DFT results

When Na<sub>2</sub>Ni<sub>3</sub>O<sub>5</sub> (#12) is calculated with r²SCAN+U+rVV10, the V/N is 9.7 Å³ per atom.
When SrY<sub>2</sub>O (#166) is calculated with r2SCAN meta-GGA, the V/N is 26.2 Å³ per atom.
When cubic quadruple perovskite PbMn<sub>7</sub>O<sub>12</sub> is calculated with r2SCAN meta-GGA, the V/N is 10.2 Å³ per atom.
When SrCdO2 (P4/mmm) is calculated with r2SCAN meta-GGA, the V/N is 15.1 Å³ per atom.
We ran r²SCAN+rVV10 on CuPt-ordered Ga<sub>2</sub>AsP (#160) and found that its V/N is 21.3 Å³ per atom.
We ran HSE06 hybrid DFT on HfTiO4 (Cmmm) and found that its V/N is 11.4 Å³ per atom.
When Zr5ZnSb2 (I4/mcm) is calculated with r2SCAN meta-GGA, the V/N is 21.4 Å³ per atom.
When chalcopyrite CuBS<sub>2</sub> is calculated with GGA-PBEsol, the V/N is 13.8 Å³ per atom.
When Sr<sub>2</sub>PdGa (#38) is calculated with r²SCAN+rVV10, the V/N is 29.1 Å³ per atom.
We ran HSE06+D3 on CdZn<sub>4</sub>Se<sub>5</sub> (#119) and found that its V/N is 23.2 Å³ per atom.
We ran r2SCAN meta-GGA on NaCl-type lanthanum monotelluride and found that its V/N is 34.2 Å³ per atom. Experimentally, it has a volume of 33.32 Å³/atom (diffraction).
We ran HSE06 hybrid DFT on BaSrZrSnO<sub>6</sub> (#216) and found that its V/N is 14.0 Å³ per atom.